vdW-DF3-opt2 predicts that rhombohedral antimony triiodide has a lattice constant a of 7.406 Å and a lattice constant c of 20.457 Å. When it is measured, a = 7.505, c = 20.966 Å (rhombohedral, 300 K, hexagonal setting, synchrotron powder XRD).
revPBE+D3 predicts that aluminum bromide (space group P2_1/c, No. 14) has a lattice constant a of 7.429 Å, a lattice constant b of 6.895 Å, a lattice constant c of 10.018 Å and a cell angle β of 96.68 degrees.